DFT results

tetragonal Ba₉SrTi₁₀O₃₀ [No. 75] was studied in PBE0, where its lattice parameter along the a axis equals 8.821 Å and its c lattice constant equals 8.222 Å.
tetragonal Cu₂ZnGeSe₄ [No. 82] was studied in DFT (PBEsol), where its lattice parameter along the a axis equals 5.573 Å and its c lattice constant equals 11.085 Å. In experiments on it, a = 5.61 Å (X-ray diffraction).